Formula  Symmetry  Functional  Average volume per atom [Å3/atom]  measured
tetragonal AsCuSiTi  P4/nmm, #129  DFT-r2SCAN  14.6  -
GaSn2Bi  I-42d  DFT-r2SCAN  33.8  -
orthorhombic Ag₃S₄Si  Pmn2₁, #31  DFT-r2SCAN  21.5  -
La2PtGe  P21/m  DFT-r2SCAN  26.8  -
monoclinic Cs₄IrO₄  C2/m, #12  DFT-r2SCAN  24.8  -
monoclinic Ca₇Mo₄O₁₉  C2/m, #12  DFT-HSE06  12.1  -
orthorhombic O₄TeZn  Pbcn, #60  DFT-r2SCAN  11.4  -
hexagonal AsKZn  P6₃/mmc, #194  r²SCAN+rVV10  25.7  volume = 26.43 Å³/atom (diffraction)